α-oxygen (O), +2% uniaxial strain parallel to [010] | r2SCAN+rVV10 (remark: doubtful: a reported test of magnetic order or of stability may not show what is said of it) | magnetic moment 1.0 μB/atom
MnNi2 (P21/m), +3% uniaxial strain along [100], other dimensions held | MEAM (force field) | energy relative to the unstrained cell 8.090 meV/atom | uniaxial stress, positive in tension 7.172 GPa
ordered Rb2Zr0.5Ti0.5As2 (I222), using the Rb4ZrTiSb4 cell parameters | hybrid DFT (HSE06) | elastic Debye temperature 120.8 K
TiNb2Sn (P4_2/mmc) | LDA (VWN) | density of states within about 0.2 eV of the Fermi level 1.597 states/eV per atom
monoclinic GeAs | r2SCAN+rVV10 | calculated band gap 0.6 eV [measured: band gap 0.8 eV (monoclinic layered, single crystal, 77 K, scanning tunnelling spectroscopy)]
Ca8Pd6CuAg (Fmm2), (100)-plane biaxial strain: -4.5% | DFT (r2SCAN) | lattice constant a 8.395 Å | lattice constant b 8.389 Å | lattice constant c 20.81 Å | density 5.124 g/cm³ | mean distance to the nearest neighbour 2.769 Å | shortest distance from Cu to its first shell of neighbours 2.491 Å
Sc2Rh4ZnPb (R-3m) | HSEsol | volume 15 Å³/atom
high-temperature cubic Ni3Sn, under an applied pressure of 4 GPa | DFT (r2SCAN) | density of states within about 0.2 eV of the Fermi level 0.654 states/eV per atom | mean Fermi velocity 4.978 10⁵ m/s
IrCo5Ag2 (Amm2), +0.5% uniaxial strain parallel to [001] | HISS | calculated band gap 0.0 eV
CsK2AsO4 (I-42m) | DFT (PBEsol) | formation energy -1.7 eV/atom
MgFeSn (P4/nmm), spiral order, spins rotating in 90° steps | DFT (PBEsol) | calculated band gap 0.0 eV
VSeS (R-3m) | r2SCAN+D3(BJ) (remark: doubtful: a missing or small moment may come from starting with too little spin, or none) | volume 19 Å³/atom
LiNbO3-type ZnGeO3, (11-20)-plane biaxial strain: -1.6% | PET-OMat-S (machine-learned potential) | energy relative to the unstrained cell 5.264 meV/atom | mean in-plane stress, positive in tension -5.550 GPa
CsMnVCl6 (P312) | MACE-MPA-0 (machine-learned potential) | shear modulus (Hill average) 6.88 GPa | Young's modulus (Hill average) 18.14 GPa | elastic constant C11 37.70 GPa | elastic constant C12 17.16 GPa | elastic constant C13 7.62 GPa | elastic constant C33 20.11 GPa
In5MnPt6 (Immm) | DFT (PBEsol) | volume 17 Å³/atom
cubic antiperovskite Ca3GeO | r2SCAN-L | volume 21 Å³/atom [measured: volume 21.14 Å³/atom (diffraction)]